Calculated properties

rhombohedral potassium neptunium plutonium oxide K₄NpPu₃O₈ (R3̄m, no. 166) | r²SCAN+U | magnetic moment per atom: 0.6 μB/atom
ZrMn5P3 (P21/m) | r2SCAN | magnetic moment per atom: 0.1 μB/atom
tetragonal europium scandium arsenide EuScAs (I4/mmm, no. 139) | r2SCAN | magnetic moment per atom: 2.7 μB/atom
Hg-1212 (Hg1212) | r2SCAN | magnetic moment per atom: 0.0 μB/atom
rhombohedral Y₈GaGe₃Te₄ (R3̄m, no. 166) | r²SCAN+rVV10 | magnetic moment per atom: 0.0 μB/atom
Y2IrAl3 (P63/mmc) | r2SCAN | magnetic moment per atom: 0.1 μB/atom
tetragonal intermetallic Sr₅Al (P4/mmm, no. 123) | r2SCAN | magnetic moment per atom: 0.0 μB/atom
monoclinic silver cobalt chloride Ag₃Co₂Cl₈ (C2/m, no. 12) | r²SCAN+U | magnetic moment per atom: 0.4 μB/atom
orthorhombic intermetallic Cr₅Rh₆Pt (Immm, no. 71) | r2SCAN | magnetic moment per atom: 0.0 μB/atom
tetragonal Cs₄IO₅ (I4, no. 79) | r²SCAN+rVV10 | magnetic moment per atom: 0.1 μB/atom
monoclinic potassium titanium vanadium bromide KTiVBr₆ (C2/c, no. 15) | r²SCAN+U+rVV10 | magnetic moment per atom: 0.4 μB/atom
triclinic cupric arsenate (P1̄, no. 2) | r2SCAN | magnetic moment per atom: 0.0 μB/atom
cubic intermetallic MnNiPdGa (F4̄3m, no. 216) | r2SCAN | magnetic moment per atom: 1.1 μB/atom
monoclinic KUOS₂ (P2₁/m, no. 11) | r²SCAN+rVV10 | magnetic moment per atom: 0.0 μB/atom
monoclinic barium cerium protactinium antimonide Ba₂CePaSb₄ (P2/m, no. 10) | r²SCAN+rVV10 | magnetic moment per atom: 0.0 μB/atom
tetragonal potassium gold oxide K₂AuO₂ (I4/mmm, no. 139) | r2SCAN | magnetic moment per atom: 0.0 μB/atom
Ti3FeC (Cmcm) | r2SCAN | magnetic moment per atom: 0.0 μB/atom
tetragonal intermetallic Co₃IrGa₄ (I4/mmm, no. 139) | r2SCAN | magnetic moment per atom: 0.1 μB/atom
monoclinic sodium cerium zirconium telluride Na₃CeZr₂Te₆ (C2/m, no. 12) | r²SCAN+rVV10 | magnetic moment per atom: 0.2 μB/atom
triclinic UBr₄Cl (P1̄, no. 2) | r²SCAN+rVV10 | magnetic moment per atom: 0.0 μB/atom
cubic scandium cobalt germanide Sc₁₂Co₆Ge (Im3̄, no. 204) | r2SCAN | magnetic moment per atom: 0.0 μB/atom
monoclinic copper aluminum sulfide Cu₃Al₁₄S₂₄ (Cm, no. 8) | r2SCAN | magnetic moment per atom: 0.0 μB/atom
triclinic Li₄Cr₂(HPO₄)₃(PO₄) (P1, no. 1) | r²SCAN+U | magnetic moment per atom: 0.2 μB/atom
orthorhombic strontium cobaltate (Cmc2₁, no. 36) | r²SCAN+U | magnetic moment per atom: 0.6 μB/atom [lab value: SrCoO3 (cubic perovskite, Pm-3m): saturation moment per atom 0.5 μB]